Calculations on tetragonal intermetallic CoRh3Sn8 in No. 89 with GGA-PBEsol yield a calculated bandgap energy of 0.00 eV.
With GGA-PBEsol, we obtain for Sr4Ir4AlCdSi2 in I4mm an enthalpy of formation of -0.54 eV atom⁻¹.
Calculations on tetragonal intermetallic CdCu in No. 123 with HISS+SOC yield a calculated bandgap energy of 0.00 eV.
Calculations on rhombohedral ordered Cd0.25Zn0.75Se0.75Te0.25 in No. 160 with LDA yield an electron effective mass m* of 0.07 m₀.
Calculations on tetragonal ordered Cs0.5Rb0.5CdP in No. 99 (-0.8% biaxial strain parallel to (001)) with HSE06 yield a calculated lowest direct band-gap energy E_dir of 1.206 eV, a strain energy per atom of 0.762 meV atom⁻¹ and a half-trace of the in-plane stress tensor (compression negative) of -0.520 GPa.
Calculations on cubic intermetallic MoRuNiAl in No. 216 (cell parameters taken from TiRuNiAl) with r²SCAN yield a DOS within ~0.2 eV of EF of 0.957 states/eV per atom, a ⟨vF⟩ of 2.291 10⁵ m/s, a spin polarization near EF of -59.61 % and a maximum local spin moment of 0.662 μB.
Calculations on monoclinic intermetallic Mg2CoZn2Cu in No. 12 with HSE06 yield an enthalpy of formation of 0.01 eV atom⁻¹.
Calculations on cubic Cs2CoF6 (cesium cobalt fluoride) in No. 225 with GGA-PBEsol (remark: doubtful) yield an atomic volume of 19.2 Å^3/atom. As measured, it has a volume of 19.68 Å³/atom (diffraction).
With HSE06, we obtain for tetragonal intermetallic RuRh4Al5 in No. 123 (remark: without LO-TO splitting) a highest phonon wavenumber at q = 0 (without LO–TO splitting) of 428 1/cm.
Calculations on ScSO in Cmce with r²SCAN+rVV10 yield a calculated lowest direct band-gap energy E_dir of 1.311 eV.
Calculations on trigonal ordered Mg0.25Cd0.5Hg0.25Se in No. 156 (cell parameters taken from MgCd2HgS4) with r²SCAN-L yield a calculated bandgap energy of 0.84 eV.
Calculations on tetragonal intermetallic Ti4VIr3 in No. 139 with HISS yield a calculated bandgap energy of 0.00 eV.